Calculated properties

Be3Al2Si6O18 (P6/mcc) by r2SCAN meta-GGA (remark: of the electrons alone, at long wavelengths) → refractive index 1.55 [lab value: refractive index 1.582 (beryl, single crystal, at 589 nm, mean of the principal indices)]
rock-salt NaCl (Fm-3m) by BEEF-vdW → TO phonon at Γ 156 cm⁻¹ [lab value: zone-centre TO phonon 164 cm⁻¹ (approximate, single infrared absorption band)]
KH3Se2O6 (Pbcn) by revPBE+D3 → volume 13 Å³/atom
zincblende BP (F-43m), single point on the r2SCAN geometry by G0W0@r2SCAN → calculated least direct gap 4.52 eV [lab value: BP (F-43m): smallest direct gap 4.25 eV (film, photo- and electroreflectance)]
LiCu3TiS4 (P-43m), single point on the r2SCAN geometry by B3LYP → calculated least direct gap 3.38 eV
BiCuOSe (P4/nmm) by revTPSS, Reuss's bound, as under hydrostatic pressure → bulk modulus 85 GPa [lab value: bulk modulus 83 GPa (powder, synchrotron XRD in diamond anvil cell)]
ZrB12 (Fm-3m) by optB86b-vdW → formation energy -0.2 eV/atom
zircon (ZrSiO4) by r2SCAN meta-GGA → elastic constant C33 480 GPa, elastic constant C44 110 GPa, elastic constant C66 49.0 GPa [lab value: C33 489.6 GPa (zircon), C44 113.3 GPa (zircon), C66 48.5 GPa (zircon, single crystal, set iii of three)]
ErPt3 (Pm-3m) by BEEF-vdW → volume 18 Å³/atom [lab value: volume 16.63 Å³/atom (diffraction)]
orthorhombic Ru2Si3 by revTPSS → lattice constant a 10.995 Å, lattice constant b 8.955 Å, lattice constant c 5.509 Å [lab value: a = 10.991, b = 8.905, c = 5.495 Å (diffraction, on the paper's own axes)]
rock-salt RbI (Fm-3m) by DFT (PBEsol) → static dielectric constant 5 [lab value: static permittivity 4.94 (298 K, at 5 kHz)]
PdSe (P4_2/mbc) by RPBE → calculated band gap 0.2 eV [lab value: PdSe (P42/m): band gap 0.2 eV (thermal gap)]